First-principles data

Within DFT-r2SCAN, L21 AlCu2Sc is found to have a density of electronic states g(E) within roughly 0.2 eV on either side of the Fermi level of 0.371 states/eV per atom, an avg. Fermi velocity v_F of 5.939 10⁵ m/s, a directionally averaged bare plasma frequency of 5.161 eV and an orientation-averaged ρλ product of 12.39 10⁻¹⁶ Ω m².
Within DFT-r2SCAN, AlGaNP in R3m is found to have a lowest ω_opt(Γ) (< 0 if imaginary) of 122.5 cm-1.
GaSc2N3 in Pmmm (on the lattice of Sc2InN3) was studied in RS-DDH, where its calculated direct gap E_g,dir equals 1.361 eV.
CaMg2Sb2 in P-3m1 (at 8 GPa) was studied in GW (G0W0@PBE), where its calculated direct gap E_g,dir equals 2.081 eV.
PtLa2Ge3 in Imm2 was studied in PET-OMAD-S (machine-learned potential), where its V/N equals 22.5 Å3/atom.
Within SCAN, rocksalt LaP in Fm-3m is found to have a V/N of 27.8 Å3/atom. In the lab, it shows a volume of 27.34 Å³/atom (diffraction).
Within DFT-r2SCAN, MoHf3C2Si2 in P3m1 is found to have a density of electronic states g(E) within roughly 0.2 eV on either side of the Fermi level of 0.315 states/eV per atom.
Within DFT-PBEsol, ordered CaSi0.5Ge1.5O5 in P-1 is found to have an average ε_∞ of 3.779 and a directionally averaged long-wavelength refractive index of 1.944.
Within HISS, Mn4NiCo3 in Im-3m is found to have a calculated E_gap of 0.00 eV.
Within optB88-vdW, AgHTe in P21/m is found to have a lowest ω_opt(Γ) (< 0 if imaginary) of 55.25 cm-1.
Within DFT-HSE06, BaAu2B2 in I4/mmm is found to have a calculated E_gap of 0.00 eV.
LuLiS2 in I41/amd was studied in DFT-PBEsol, where its harmonic mean of the directional hole effective masses equals 0.506 m0, its Hill shear modulus equals 43.99 GPa, its polycrystalline Young's modulus (Hill) equals 107.1 GPa, its C11 equals 177.6 GPa and its C12 equals 30.57 GPa.
spinel V2MgO4 (+1% biaxial strain in the (001) plane) was studied in MACE-MPA-0 (machine-learned potential) (remark: not the ground state), where its V/N equals 11.5 Å3/atom. When unstrained V2MgO4 (Fd-3m) is measured, the volume is 10.66 Å³/atom (diffraction).
ZnSiF6 in R-3 was studied in DFT-r2SCAN, where its crystal density equals 3.902 g cm⁻³, its average distance from each atom to its closest neighbor equals 1.734 Å, its lattice parameter along the a axis equals 4.871 Å, its unit cell dimension c equals 12.89 Å and its mean bond length between the Zn site and its 6 nearest neighbours equals 2.024 Å.
NiAs-type PtSn in P63/mmc was studied in DFT-r2SCAN, where its V/N equals 20.3 Å3/atom. As measured, it has a volume of 19.81 Å³/atom (diffraction).
BP in R-3m was studied in DFT-HSE06, where its calculated direct gap E_g,dir equals 3.348 eV. When BP (F-43m) is measured, the smallest direct gap is 4.25 eV (film, photo- and electroreflectance).